Q: What does PET-OMat-S (machine-learned potential) give for C15 Cr₂Zr (remark: without LO-TO splitting)?
A: The maximum zone-center phonon frequency (no LO-TO splitting) is 332 cm-1.

Task: estimate the DFT-PBEsol result for Sc₃Tl₂InS₆ (space group #12).
Answer: B_0 57 GPa

Q: What does DFT-PBEsol give for Ba2ZnSeO6 (space group Fm-3m) (+1.2% biaxial strain in the (001) plane)?
A: The ΔE vs. the undeformed cell is 1.180 meV atom⁻¹ and the average in-plane normal stress (+ tensile, − compressive) is 1.200 GPa.

Q: What does r2SCAN+rVV10 give for 2H-WS₂?
A: The lowest zone-center optical phonon frequency (negative if imaginary) is 24.88 cm-1, the average lattice thermal conductivity at 300 K is 133.8 W m-1 K-1, the basal-plane (⊥ c) lattice thermal conductivity at T = 300 K is 199.2 W m-1 K-1 and the mean phonon thermal conductivity κ_ph at 300 K, excluding phonon-isotope scattering is 185.9 W m-1 K-1.
Experiment gives it a thermal conductivity of 53 W/(m K) (bilayer) and a thermal conductivity of 124 W/(m K) (in the basal plane, 295 K).

Task: estimate the r2SCAN+D3(BJ) result for ordered Hf₀.₂₅Zr₀.₇₅Se₁.₅Te₀.₅ (space group #156) (biaxial ε_∥ = -0.75%, (0001) plane).
Answer: lowest zone-center optical phonon frequency (negative if imaginary) 15.77 cm-1

Task: estimate the DFT-r2SCAN result for Ti₂NiAu (space group #99) (biaxial ε_∥ = +1.2%, (100) plane) (remark: without LO-TO splitting).
Answer: maximum zone-center phonon frequency (no LO-TO splitting) 295 cm-1

Q: What does DFT-PBEsol give for chalcopyrite MgGeP₂ (remark: without LO-TO splitting)?
A: The maximum zone-center phonon frequency (no LO-TO splitting) is 381 cm-1.

Task: estimate the DFT-r2SCAN result for scheelite-type CaWO₄ (P = 6 GPa) (remark: without LO-TO splitting).
Answer: maximum zone-center phonon frequency (no LO-TO splitting) 939 cm-1
Measurements on CaWO4 (I41/a) at ambient pressure find a highest zone-centre phonon of 910 cm⁻¹ (spontaneous Raman).

Task: estimate the HISS result for HgPb2I3Cl (space group Cm).
Answer: electron effective mass m* 0.43 mₑ

Q: What does DFT-PBEsol give for TaNb₂Rh₃ (space group #123)?
A: The calculated E_g is 0.00 eV.

Q: What does DFT-HSE06 give for SrCoF₆ (space group #166) (uniaxial [1-100] strain of +1.5%) (remark: doubtful: a missing or small moment may come from starting with too little spin, or none)?
A: The calculated E_g is 3.08 eV.

Q: What does DFT (LDA) give for RbLiZnSe₂ (space group #119)?
A: The cell volume per atom is 22.4 Å^3/atom.

Task: estimate the optB86b-vdW result for I₄BrCl (space group #5) (remark: doubtful: it includes the strain energy of another functional's geometry).
Answer: formation energy from the elements -0.50 eV per atom

Q: What does r2SCAN+D3(BJ) give for delta-GaSe (uniaxial [11-20] strain of +2%)?
A: The lattice constant a is 3.760 Å, the c lattice constant is 32.04 Å, the crystallographic density D_x is 4.974 g/cc, the avg. NN distance r_NN is 2.443 Å, the shortest bond length from Ga to its first coordination sphere is 2.431 Å and the maximum first-shell Ga–neighbour separation r_max is 2.470 Å.
In the lab, unstrained GaSe (P63mc) shows a = 3.755, c = 31.99 Å (diffraction). In the lab, unstrained GaSe (hexagonal, P63/mmc) shows a density of 5.03 g/cm³.

Q: What does DFT-HSE06 give for ordered Sn₀.₁Si₀.₉ (space group #160)?
A: The cell volume per atom is 21.4 Å^3/atom.

Q: What does TASK give for AgIn₂PS₂ (space group #119)?
A: The directional harmonic mean hole mass ⟨1/m_h*⟩⁻¹ is 0.400 mₑ.